Computed values

## monoclinic Al$_8$P$_2$S$_9$ (space group C2)
hybrid DFT (HSE06) results
V/N: 21.9 Å³/atom

## orthorhombic InScS$_3$ (space group Pnma)
DFT (r2SCAN) results
V/N: 25.7 Å³/atom

## triclinic V$_{12}$BeCa$_3$O$_{32}$ (space group P1)
hybrid DFT (HSE06) results
V/N: 13.4 Å³/atom

## Co10As3 (space group P63/mmc)
DFT (r2SCAN) results
V/N: 13.7 Å³/atom

## half-Heusler SnPtMg
DFT (r2SCAN) results
V/N: 20.8 Å³/atom

## trigonal Al$_2$Ru$_2$CoHf (space group P-3m1)
DFT (r2SCAN) results
V/N: 14.0 Å³/atom

## monoclinic CoMgLa$_3$SrO$_8$ (space group Cm)
r²SCAN+U results
V/N: 13.3 Å³/atom

## cubic Ir$_3$Ge$_7$ (space group Im-3m)
DFT (PBEsol) results
V/N: 16.3 Å³/atom

## orthorhombic AlAgMg (space group Cmcm)
DFT (r2SCAN) results
V/N: 18.0 Å³/atom

## orthorhombic TcMoCsO$_7$ (space group Cmc2$_1$)
r²SCAN+U+rVV10 results
V/N: 15.4 Å³/atom

## orthorhombic Tl$_2$S (space group Cmce)
r²SCAN+rVV10 results
V/N: 29.5 Å³/atom
measured: Tl2S (R3): volume 28.91 Å³/atom (diffraction)

## triclinic Al$_{10}$GaZn$_8$KS$_{24}$ (space group P1)
hybrid DFT (HSE06) results
V/N: 21.8 Å³/atom

## hexagonal Al$_9$Co$_2$Ba (space group P6/mmm)
DFT (r2SCAN) results
V/N: 17.7 Å³/atom

## CdZrO3 (space group Pna21)
DFT (r2SCAN) results
V/N: 12.6 Å³/atom

## trigonal RbSbTeO$_6$ (space group P-31c)
DFT (r2SCAN) results
V/N: 16.9 Å³/atom

## orthorhombic HfC$_2$N$_4$ (space group Pbcn)
r²SCAN+rVV10 results
V/N: 15.0 Å³/atom

## monoclinic VCuRb$_2$Te$_2$Se$_2$ (space group C2/c)
r²SCAN+rVV10 results
V/N: 31.8 Å³/atom

## triclinic Cr$_6$CuGd$_4$O$_{24}$ (space group P1)
DFT (r2SCAN) results
V/N: 12.5 Å³/atom

## rhombohedral NbTa$_{15}$CuAg$_{15}$O$_{48}$ (space group R3)
r²SCANh results
V/N: 12.0 Å³/atom

## rhombohedral CsBOTe (space group R-3c)
r²SCAN+rVV10 results
V/N: 34.8 Å³/atom

## KAlP2 (space group P212121)
hybrid DFT (HSE06) results
V/N: 25.3 Å³/atom

## rhombohedral Al$_6$Co$_2$BeO$_{12}$ (space group R-3m)
r²SCAN+U results
V/N: 9.1 Å³/atom

## Li3LuN2 (space group Ia-3)
DFT (r2SCAN) results
V/N: 11.2 Å³/atom

## orthorhombic Al$_{18}$Au$_{17}$BiS$_{36}$ (space group Amm2)
B3LYP results
V/N: 20.5 Å³/atom

## tetragonal Pt$_4$KSi$_4$ (space group I422)
DFT (r2SCAN) results
V/N: 18.4 Å³/atom

## trigonal Zn$_2$CdLuAs$_3$ (space group P-3m1)
DFT (r2SCAN) results
V/N: 22.1 Å³/atom

## monoclinic GaBeSiN$_3$ (space group P2$_1$)
hybrid DFT (HSE06) results
V/N: 9.2 Å³/atom

## L12 ScAl3 (space group Pm-3m)
DFT (r2SCAN) results
V/N: 17.1 Å³/atom

## NaIr5Zn2Al2As (space group I4/mmm)
DFT (r2SCAN) results
V/N: 15.1 Å³/atom

## monoclinic AgBO$_2$ (space group Cc)
hybrid DFT (HSE06) results
V/N: 15.7 Å³/atom

## trigonal Cd$_7$PbCl$_{12}$F$_6$ (space group P312)
HSE06+D3 results
V/N: 21.9 Å³/atom

## tetragonal Pd$_4$SrBaSi$_4$ (space group P4/mmm)
DFT (r2SCAN) results
V/N: 20.0 Å³/atom